First-principles data

| compound | space group | system | theory | remark | result | observed |
|---|---|---|---|---|---|---|
| Mo3Te2SSe3 | Cm | - | DFT (LDA) | - | hole eff. mass (directional harmonic avg.) 1.023 mₑ; MoSSe–MoTeSe mixing energy (Cm endmembers as reference) -3.182 meV per atom | - |
| tetragonal LaSeF | - | - | DFT-PBEsol | - | lowest optical-branch frequency at the BZ center (negative for an imaginary mode) 80.95 cm⁻¹ | - |
| NiTa2 | P4/nmm | - | EAM (force field) | - | atomic volume 15.6 Å³/atom | NiTa2 (I4/mcm): volume = 15.55 Å³/atom (diffraction) |
| ScZrRhCu | F-43m | +1.5% biaxial strain in the (001) plane | HISS | - | calculated band gap 0.00 eV | - |
| Hf4SbC2As | P-6m2 | - | MACE-MPA-0 (machine-learned potential) | - | VRH shear modulus G 88.03 GPa; Young's modulus E in the Hill approximation 224.6 GPa; elastic modulus C11 268.3 GPa; elastic modulus C12 110.0 GPa; elastic modulus C13 120.8 GPa; elastic modulus C33 262.7 GPa | - |
| Ga2SeTe2 | Cc | - | DD-RSH-CAM | - | calculated band gap 2.24 eV | Ga2SeTe2 (defect zincblende, vacancies without long-range order, F-43m): band gap = 1.27 eV (optical transmission and reflectance) |
| Mg2TaAlB8 | P6/mmm | - | DFT-HSE06 | - | bulk modulus B0 196 GPa | - |
| Pt2Rh2V3Ti | Fmmm | - | DFT-r2SCAN | - | DOS within ~0.4 eV of EF 0.946 states/eV per atom; ω_max(Γ) of the simulation cell 304.9 cm⁻¹; V2RhPt–Ti2RhPt mixing energy (P4/mmm endmembers as reference) 18.51 meV per atom | - |
| Pd4InGaAl4 | C2/m | -1% uniaxial strain along [001] | SOGGA | - | atomic volume 16.4 Å³/atom | - |
| AuNiRu4 | P4/mmm | - | DFT (LDA) | - | atomic volume 13.3 Å³/atom | - |
| Au2AgIn | C2/m | - | vdW-DF-C09 | doubtful: it includes the strain energy of another functional's geometry | E_f -0.12 eV atom⁻¹ | - |
| Ca2SrSSe2 | Immm | - | DFT-r2SCAN | - | ω_max(Γ) of the simulation cell 234.6 cm⁻¹; Sr3SSe2–Ca3SSe2 mixing energy (Immm endmembers as reference) 14.72 meV per atom | - |
| TiHfSi4C6 | Cm | - | PET-MAD-S 1.6 (machine-learned potential) | - | VRH shear modulus G 93.73 GPa; Young's modulus E in the Hill approximation 242.2 GPa; VRH Poisson's ratio 0.292; longitudinal sound speed in the polycrystalline material 8.055 km s⁻¹; shear sound speed (polycrystalline) 4.364 km s⁻¹; θD from the mean sound velocity 641.4 K | - |
| L10 FeNi | P4/mmm | ε_[100] = -1.5%, uniaxial | DFT-r2SCAN | - | lowest optical-branch frequency at the BZ center (negative for an imaginary mode) 212.5 cm⁻¹ | - |
| Pd2LaMgGe2 | P-3m1 | - | BLYP | - | atomic volume 20.9 Å³/atom | - |
| MgGePAs | I212121 | - | DFT-PBEsol | - | E_f -0.26 eV atom⁻¹ | - |
| PdNi5 | P-6m2 | - | DFT-r2SCAN | - | atomic volume 11.5 Å³/atom | - |
| ZrScGe2As2 | P4mm | - | WC | - | E_f -0.74 eV atom⁻¹ | - |
| YBO2Se | Cmc21 | - | GW (G0W0@r²SCAN) | - | calculated band gap 4.22 eV | band gap = 3.45 eV (optical) |
| ScY2ZnC | P4/mmm | - | OFR2 | - | atomic volume 21.1 Å³/atom | - |
| WP2 | C2/m | shear strain of +5.4% between the [100] and [010] directions | LAK | - | DOS within ~0.2 eV of EF 0.260 states/eV per atom | - |
| ilmenite-type SnTiO3 | R-3 | - | DFT-PBEsol | without LO-TO splitting | highest Γ-point phonon frequency 684 cm⁻¹ | highest zone-centre phonon = 706 cm⁻¹ (powder, 300 K, Raman) |
| PtCaTe | I41md | - | DFT-r2SCAN | - | crystal density 8.040 g/cm^3; mean nearest-neighbour (NN) spacing 2.808 Å; cell length a 4.312 Å; mean Ca-site bond distance (CN = 12) 3.371 Å | - |
| Na2GeTeO6 | R-3 | in the Na2TiTeO6 lattice | DFT-r2SCAN | - | lowest optical-branch frequency at the BZ center (negative for an imaginary mode) 85.69 cm⁻¹ | - |